First-principles data

Within RPBE, the (102) surface of Mo3GaSi5 (Pnma) is found to have a RPBE adsorption energy of O of -0.72 eV, a RPBE adsorption energy of C of 2.27 eV and a RPBE adsorption energy difference E_ads(C) − E_ads(O) of 3.00 eV. RbNbO3 (R3m) was studied in DFT-PBEsol, where its G-modulus equals 30 GPa and its elastic modulus equals 81 GPa. The (0 1 0) surface of FeB (Cmcm) was studied in DFT (r2SCAN), where its surface energy per unit area equals 2.42 J m⁻². Hf12Al4C9 (P-3m1) was studied in DFT (r2SCAN), where its volume per atom equals 14.2 Å^3/atom. Within DFT-PBEsol, PaV2Si2C (P4/mmm) is found to have a formation energy from the elements of -0.70 eV per atom. BaSm2WON4 (I4/mcm) was studied in DFT (r2SCAN), where its ρ equals 8.32 g/cm³ and its formation energy with respect to competing phases equals -11 meV atom⁻¹. In experiments on Na2MoO4 (Fd-3m), the volume is 13.50 Å³/atom (298 K, diffraction). Within DFT (r2SCAN), Na2MoO4 (Pnma) is found to have a volume per atom of 15.2 Å^3/atom. The (10-11) surface of Rb2In4Se7 (P31c) was studied in r2SCAN+rVV10, where its surface energy per unit area equals 0.39 J m⁻². The (1 0 0) surface of MgTaCoZn (F-43m) (spin-paired calculation) was studied in DFT (r2SCAN) (remark: may be polar), where its surface energy per unit area equals 1.39 J m⁻². OsSi2P4 (Cm) was studied in DFT (r2SCAN), where its ε_elec from r2SCAN equals 13.86. Ba4AsTe2Br (I4/mmm) was studied in r2SCANh, where its calculated bandgap equals 1.53 eV. Within r2SCAN+rVV10, the (2 1 1) surface of GaB3As4 (I-42m) is found to have a surface energy per unit area of 1.28 J m⁻². TlAg3CdTiO6 (P-6c2) was studied in hybrid DFT (HSE06), where its calculated direct gap Eg^dir equals 2.01 eV, its calculated band gap with SOC equals 1.96 eV, its ρ equals 7.36 g/cm³ and its formation energy with respect to competing phases equals 38 meV atom⁻¹. Within hybrid DFT (HSE06), HfSn3O8 (P2/c) is found to have a calculated bandgap of 3.89 eV. La2CuSiI (P63/mmc) was studied in DFT (r2SCAN), where its bulk elastic modulus equals 53 GPa. Within DFT (r2SCAN), Ni2N (P4/mmm) is found to have a calculated bandgap of 0.00 eV.